Task: estimate the r²SCAN+rVV10 result for KSrTaTcO6 [F-43m].
Answer: largest atom-resolved magnetic moment 1.56 μ_B, saturation magnetic polarisation Js 0.00 T and energy of the lowest non-ferromagnetic order relative to the ferromagnetic state -129.6 meV per magnetic atom

Task: estimate the PBE result for MnCl₂ [R3̄m, #166].
Answer: largest atom-resolved magnetic moment 4.35 μ_B, saturation magnetic polarisation Js 0.00 T and energy of the lowest non-ferromagnetic order relative to the ferromagnetic state -17 meV per magnetic atom

Task: estimate the r²SCAN result for Ni6H [P-31m].
Answer: largest atom-resolved magnetic moment 0.68 μ_B, saturation magnetic polarisation Js 0.67 T, absolute value of the spin polarization at EF 72 % and energy of the lowest non-ferromagnetic order relative to the ferromagnetic state 21 meV per magnetic atom

Task: estimate the r²SCAN result for Co₃Mn₂Ge [P3̄m1, #164].
Answer: largest atom-resolved magnetic moment 3.11 μ_B, saturation magnetic polarisation Js 1.52 T, absolute value of the spin polarization at EF 86 % and energy of the lowest non-ferromagnetic order relative to the ferromagnetic state 53 meV per magnetic atom

Q: What does r²SCAN give for MnLi₂N₂ [P3̄m1, #164]?
A: The largest atom-resolved magnetic moment is 2.59 μ_B, the saturation magnetic polarisation Js is 0.00 T and the energy of the lowest non-ferromagnetic order relative to the ferromagnetic state is -8 meV per magnetic atom.

Q: What does r²SCAN give for Ag₄Mn₂La₁₃ [Immm, #71]?
A: The largest atom-resolved magnetic moment is 3.69 μ_B, the saturation magnetic polarisation Js is 0.00 T, the absolute value of the spin polarization at EF is 0.0 % and the energy of the lowest non-ferromagnetic order relative to the ferromagnetic state is -119 meV per magnetic atom.

Q: What does r²SCAN give for ScCo2As [Fm-3m]?
A: The largest atom-resolved magnetic moment is 1.23 μ_B, the saturation magnetic polarisation Js is 0.45 T, the absolute value of the spin polarization at EF is 100 % and the energy of the lowest non-ferromagnetic order relative to the ferromagnetic state is 159 meV per magnetic atom.

Q: What does r²SCAN+U give for post-perovskite Mn2O3 [Cmcm]?
A: The largest atom-resolved magnetic moment is 4.12 μ_B, the saturation magnetic polarisation Js is 0.00 T and the energy of the lowest non-ferromagnetic order relative to the ferromagnetic state is -15 meV per magnetic atom.
In experiments on Mn2O3 (Pbca), the ordered moment is 3.1 μB (for Mn, 2 K, neutron powder diffraction).

Q: What does PBE give for VPbCs₂Cl₆ [Fm3̄m, #225]?
A: The largest atom-resolved magnetic moment is 2.43 μ_B, the saturation magnetic polarisation Js is 0.00 T and the energy of the lowest non-ferromagnetic order relative to the ferromagnetic state is 0.0 meV per magnetic atom.

Task: estimate the r²SCAN+U result for V₃Fe₃O₁₀ [P1, #1].
Answer: largest atom-resolved magnetic moment 3.91 μ_B and saturation magnetic polarisation Js 0.00 T

Q: What does r²SCAN give for AlWO4 [Pmmm]?
A: The largest atom-resolved magnetic moment is 0.20 μ_B, the saturation magnetic polarisation Js is 0.00 T, the absolute value of the spin polarization at EF is 0.0 % and the energy of the lowest non-ferromagnetic order relative to the ferromagnetic state is -18 meV per magnetic atom.

Task: estimate the r²SCAN+U result for Ag2V2F15 [P-1] (remark: the magnetic order is undecided).
Answer: largest atom-resolved magnetic moment 0.58 μ_B, saturation magnetic polarisation Js 0.04 T and energy of the lowest non-ferromagnetic order relative to the ferromagnetic state 0.0 meV per magnetic atom